| compound | symmetry | system | functional | remark | result | lab value |
|---|---|---|---|---|---|---|
| (001) PtCu$_{2}$Al$_{2}$ surface | #12 | film thickness 8.9 Å | PET-OMat-S (machine-learned potential) | - | surface energy 1.51 J/m2 | - |
| Y$_{2}$RhZn | #123 | neutral Rh-on-Zn antisite defect, cell size N$_{atoms}$ = 32 | GGA-PBE | - | mean outward shift of the defect site's first shell of neighbours -0.061 Å; largest shift of a host atom 0.062 Å | - |
| InAlN2 | - | (010) film, about 12 Å thick (on the ordered crystal's own axes) | r²SCAN | - | ionization energy 5.31 eV | - |
| Ni2GaAl | P4/mmm | Si substituting for Ga, 25% Si | GGA-PBE | - | density of states within about 0.4 eV of the Fermi level 0.407 states/eV per atom | - |
| NiGe | - | (001) film, about 12 Å thick | r²SCAN | - | computed band gap 0.00 eV | - |
| Co3InN | Pm-3m | - | r²SCAN | - | density of states within about 0.4 eV of the Fermi level 0.407 states/eV per atom; spin polarisation near the Fermi level -54.39 %; largest spin moment on one atom 1.083 μB | - |
| MgMn$_{6}$Sn$_{6}$ | #191 | - | DFT-LDA | doubtful: it includes the strain energy of another functional's geometry | formation energy 0.21 eV/atom | - |
| AlGaH$_{6}$ | #74 | neutral H monovacancy (next to 1 Al and 1 Ga), vs. pure elements, 32 atoms/cell | GGA-PBE | - | formation energy 0.76 eV | - |
| MgZn$_{5}$O$_{6}$ | #156 | - | GGA-PBEsol | - | computed widest gap near the Fermi level 1.078 eV; computed gap between filled and empty levels 1.078 eV | - |
| TaWO4 | - | (100) film, about 10 Å thick ({110} on the underlying tetragonal axes), with Se for the outermost O | GGA-PBE | - | work function 4.31 eV | - |
| InGaS$_{2}$ | #186 | 2D slab, 1L | HSE06@PBE | - | computed smallest direct gap 2.962 eV | - |
| NbW$_{2}$V$_{3}$C$_{3}$ | #146 | - | r²SCAN | - | formation energy -0.44 eV/atom | - |
| (10$\bar{1}$0) PdNi$_{2}$ surface | #164 | film thickness 4.6 Å | MEAM (force field) | - | surface energy 1.70 J/m2 | - |
| (0001) Co$_{3}$Ru surface | #194 | film thickness 4.0 Å | r²SCAN | - | density of states within about 0.2 eV of the Fermi level 0.932 states/eV per atom; spin polarisation near the Fermi level -16.26 %; largest spin moment on one atom 1.914 μB | - |
| (100) RuVO$_{4}$ surface | #65 | film thickness 6.5 Å | GGA-PBEsol | - | mean distance to the nearest neighbour 1.853 Å; distance between the film's outermost nuclei 5.817 Å; shortest distance between two atoms 1.771 Å | - |
| YB$_{2}$C$_{2}$ | #127 | Y-site Ta, site fraction 1/8 | LDA+SOC | - | substitution energy 3.46 eV | - |
| WSSe | R3m | sheet, 2 layers | PBE+D3(BJ) | - | computed band gap 0.98 eV | WSSe (R3m): optical gap 1.84 eV (film, 1 layer, photoluminescence band centre) |
| InAl3N4 | P3m1 | - | GGA-PBEsol | - | lattice constant a 3.207 Å; lattice constant c 20.92 Å | - |
| (100) Mg$_{4}$ZnS$_{5}$ surface | #12 | film thickness 5.3 Å | GGA-PBE | - | surface energy 0.95 J/m2 | - |
| montroydite (HgO) | - | O-site N, site fraction 1/16 | PBE+D3 | - | computed widest gap near the Fermi level 0.833 eV; computed gap between filled and empty levels 0.833 eV | undoped HgO (Pnma): band gap 2.2 eV |
| antifluorite Rb$_{2}$S | #225 | - | GGA-PBEsol | - | mean electron effective mass 0.33 m_e | - |
| güggenite (MgCu$_{2}$O$_{3}$) | - | (100) surface, film thickness 8.1 Å | GGA-PBE | - | ionization energy 4.61 eV | - |
| AgInSe$_{2}$ | #129 | - | GGA-PBEsol | - | volume 21.9 Å³/atom | AgInSe2 (I-42d): volume 27.00 Å³/atom (diffraction) |
| AlBN2 | - | (11-20) film, about 7 Å thick (on the ordered crystal's own axes), with In for the outermost Al | PBE0@PBE | - | computed band gap 2.47 eV | - |